Computed values

Formula & Symmetry & Case & Theory & Remark & Result & experiment \\
\hline
NbTiCSi & Pmm2, no. 25 & - & DFT (r2SCAN) & - & density of states within about 0.2 eV of the Fermi level 0.557 states/eV per atom & - \\
NiPt4Co & P4/mmm, no. 123 & - & DFT (r2SCAN) & - & formation energy -0.14 eV/atom & - \\
AlGa2BP4 & P3m1, no. 156 & -1.5% biaxial strain in the (10-10) plane & DFT (PBEsol) & without LO-TO splitting & highest zone-center phonon frequency 706 cm-1 & - \\
manganese(III) fluoride & Pm-3m, no. 221 & - & optB88-vdW & - & net magnetic moment 1.00 μB/atom & - \\
hafnium diselenide & Pca21, no. 29 & - & DFT (PBEsol) & - & formation energy -1.17 eV/atom & - \\
Tl3InP2Bi2 & C2, no. 5 & - & PET-OMAD-S (machine-learned potential) & without LO-TO splitting & highest zone-center phonon frequency 290 cm-1 & - \\
ordered Cs0.5Rb0.5InO & Cm, no. 8 & - & DFT (r2SCAN) & - & formation energy -1.24 eV/atom & - \\
ordered In0.25Ga0.75Te0.5S0.5 & P3m1, no. 156 & +3.38% shear strain between [1-100] and [11-20] & PET-MAD-S 1.6+D3(BJ) (machine-learned potential) & - & energy relative to the unstrained cell 2.401 meV/atom; shear stress 0.890 GPa & - \\
lithium arsenate & I-42m, no. 121 & - & AM05 & - & formation energy -1.93 eV/atom & Li3AsO4 (Pmn21): formation enthalpy -1702 kJ/mol, or -2.205 eV/atom (298 K, Barin's thermochemical tables) \\
In2Ga2PAs3 & R3m & at 4 GPa & DFT (PBEsol) & - & lowest optical phonon at the zone centre (negative if imaginary) 34.54 cm⁻¹ & - \\
NbCu2As2 & P-3m1, no. 164 & - & DFT (PBEsol) & - & theoretical band gap 0.00 eV & - \\
CrCo2Al & Fm-3m & -1% biaxial strain in the (001) plane & DFT (PBEsol) & - & volume 11.1 Å³/atom & - \\
NiAg2Si & I-4m2 & - & PET-OMat-S (machine-learned potential) & without LO-TO splitting & highest zone-center phonon frequency 204 cm-1 & - \\
SnSrSO6 & P312, no. 149 & - & DFT (PBEsol) & - & bulk modulus 112 GPa & - \\
Mn2OsC6As6 & P-31m & - & DFT (r2SCAN) & - & volume 22.0 Å³/atom & - \\
RuLa2Ge & Amm2, no. 38 & - & HISS & - & density of states within about 0.2 eV of the Fermi level 0.259 states/eV per atom; mean Fermi velocity 4.745 10⁵ m/s & - \\
ZnMg2O3 & Immm, no. 71 & - & r2SCAN+D3(BJ) & - & theoretical smallest direct gap 4.497 eV & - \\
ordered Ba0.5Ca0.5NbO3 & Fm-3m, no. 225 & at 7.5 GPa & DFT (r2SCAN) & - & volume 12.8 Å³/atom & - \\
HgCaSe2 & R-3m, no. 166 & - & DFT (PBEsol) & doubtful: the cell is unstable against strain in DFT & elastic constant C11 82.42 GPa; elastic constant C12 56.13 GPa; elastic constant C13 43.61 GPa; elastic constant C33 79.64 GPa; elastic constant C44 -5.57 GPa & - \\
orthorhombic strontium zirconate & Pnma, no. 62 & +2% biaxial strain in the (001) plane, other dimensions held & DFT (PBEsol) & - & lowest optical phonon at the zone centre (negative if imaginary) 86.60 cm⁻¹; mean electronic relative permittivity 4.670; long-wavelength refractive index (mean over directions) 2.161 & - \\
VZn2AcN4 & I-42m, no. 121 & +1% uniaxial strain along [001] & DFT (PBEsol) & without LO-TO splitting & highest zone-center phonon frequency 779 cm-1 & - \\
NH4At & Imm2, no. 44 & +2% biaxial strain in the (001) plane, other dimensions held & hybrid DFT (HSE06) & - & theoretical band gap 3.84 eV & - \\
ordered GaP0.8Sb0.2 & R3m, no. 160 & - & DFT (r2SCAN) & without LO-TO splitting & highest zone-center phonon frequency 381 cm-1 & - \\
ordered Hf0.5Ti0.5SeTe & P-3m1, no. 164 & +0.5% uniaxial strain along [11-20] & r2SCAN+D3(BJ) & - & volume 25.9 Å³/atom & - \\
La5LiS8 & I-4 & - & DFT (r2SCAN) & - & theoretical band gap 2.25 eV & - \\
HgSiS & Pmn21, no. 31 & - & sX-LDA & - & theoretical band gap 0.00 eV & - \\
Ni2KSe2 & I4/mmm, no. 139 & at 12 GPa & DFT (r2SCAN) & - & resistivity times mean free path, ρλ (along c) 25.52 10⁻¹⁶ Ω m² & - \\
Na3Ca3AsSb2 & P-62m & - & r2SCAN+D4+SOC & - & hole mass (harmonic mean over directions) 0.319 m_e & - \\
ordered Mg0.5Zn0.5S & P3m1, no. 156 & - & DFT (r2SCAN) & - & lattice constant a 3.906 Å; lattice constant c 6.378 Å; density 3.031 g/cm³; mean distance to the nearest neighbour 2.363 Å; shortest distance from Zn to its first shell of neighbours 2.336 Å; longest distance from Zn to its first shell of neighbours 2.375 Å & - \\
titanium orthosilicate & Pmc21, no. 26 & - & hybrid DFT (HSE06) & - & theoretical band gap 3.81 eV & - \\
NiSrSi & P4/nmm, no. 129 & - & MACE-MPA-0 (machine-learned potential) & - & lowest optical phonon at the zone centre (negative if imaginary) 70.30 cm⁻¹ & - \\
SnAl2Se & I-42d, no. 122 & - & DFT (r2SCAN) & - & formation energy -0.30 eV/atom & - \\